DFT results

h-BN, -0.8% strain applied along the [11-20] axis by LDA (remark: doubtful: the cell may not be fully relaxed) => calculated VBM–CBM gap 3.37 eV [observed: unstrained BN (hexagonal, P63/mmc): band gap 6.5 eV (approximate value)]
O3-NaScO2 [R-3m], +4.5% biaxial strain in the (0001) plane by PBE => atomic volume 12.9 A^3/atom [observed: unstrained NaScO2 (R-3m): volume 11.77 Å³/atom (diffraction)]